Computed values

crystal; space group; system; functional; remark; result; experiment
Si2CGe; No. 6; -; GFN1-xTB (tight binding); -; electronic DOS in a window of about ±0.2 eV centered on the Fermi energy 0.056 states/eV per atom; -
WZrS4; -; sheet; MS2; doubtful: it includes the strain energy of another functional's geometry; formation enthalpy -1.0 eV atom⁻¹; -
AgGaSSe; No. 1; P1 order with 67% unlike pairs; DFT-PBE; -; average volume per atom 24 Å³/atom; -
InGaP2; No. 156; +0.8% biaxial strain in the (0001) plane; GFN1-xTB (tight binding); without LO-TO splitting; ω_max(Γ) 336 cm^-1; unstrained InGaP2 (alloy, F-43m): highest zone-centre phonon = 372 cm⁻¹ (infrared transmission)
La2SbF2Cl; No. 99; -; PET-MAD-S 1.6 (machine-learned potential); doubtful: the cell is unstable against strain in DFT; bulk modulus B_0 72 GPa; -
CaMg2As2; No. 164; -; DFT (r2SCAN); -; average volume per atom 23 Å³/atom; volume = 23.26 Å³/atom (diffraction)
ScInAl2N4; No. 156; at 4.5 GPa; DFT (r2SCAN); -; average volume per atom 12 Å³/atom; -
CoPdNi; P3m1; -; DFT-PBE; -; average volume per atom 13 Å³/atom; -
CoPt2NiSi4; No. 6; -; PET-OMat-S (machine-learned potential); -; formation enthalpy -0.6 eV atom⁻¹; -
Ta4NbN5; No. 187; -; DFT (LDA); -; electronic DOS in a window of about ±0.2 eV centered on the Fermi energy 0.043 states/eV per atom; -
SnGeSi14; P-4m2; -; SevenNet-l3i5 (machine-learned potential); -; "polycrystalline shear modulus in the Voigt-Reuss-Hill approximation 42.86 GPa; aggregate Young's modulus Y (VRH) 109.5 GPa; C11 142.4 GPa; C12 43.08 GPa; C13 59.47 GPa; C33 128.3 GPa"; -
Al4S3Se3; No. 10; -0.75% uniaxial strain along [100]; DFT (LDA); -; computed E_g (direct) 0.484 eV; -